We ran rev-vdW-DF2 on PtOTe in P3m1 and found that its volume is 17 Å³/atom.
We ran GGA-PBEsol on W3MoO12 in I4mm (-2% biaxial strain in the (001) plane) and found that its volume is 14 Å³/atom.
When GeSc2Se2Te2 in Imm2 (under 2 GPa) is calculated with r²SCAN, the volume is 26 Å³/atom.
When ordered Mg0.25Zn0.75O in Amm2 (uniaxial strain ∥ [100]: -2%) is calculated with PET-OMAD-S (machine-learned potential), the volume is 12 Å³/atom.
We ran PET-OMAD-S (machine-learned potential) on arsenic(II) sulfide in Fm-3m and found that its volume is 19 Å³/atom. Experiment gives AsS (P21/c) a volume of 25.13 Å³/atom (293 K, diffraction).
We ran PET-OMAD-S (machine-learned potential) on InBN2 in P3m1 and found that its volume is 10 Å³/atom.
We ran GGA-PBE on CuBiF4 in R-3m and found that its volume is 15 Å³/atom.
We ran GGA-PBEsol on HfO2 in Pca21 (+2% uniaxial strain along [100]) and found that its volume is 11 Å³/atom. Experiment gives unstrained HfO2 (P21/c) a volume of 11.53 Å³/atom (diffraction).